Within GGA-PBE, orthorhombic Fe1 Mn1 Pt2 (space group Pmmm, no. 47) is found to have an atomic volume of 14 Å³/atom.
rhombohedral SrZrO₃ (strontium zirconate) (space group R3m, no. 160) was studied in LAK, where its atomic volume equals 15 Å³/atom. When SrZrO3 (Pnma) is measured, the volume is 13.79 Å³/atom (diffraction).